Calculated properties

HSE06+D3 predicts that Pt₃Ho (space group Pm-3m) has an atomic volume of 16.1 A^3/atom. In experiments on it, the volume is 16.71 Å³/atom (diffraction).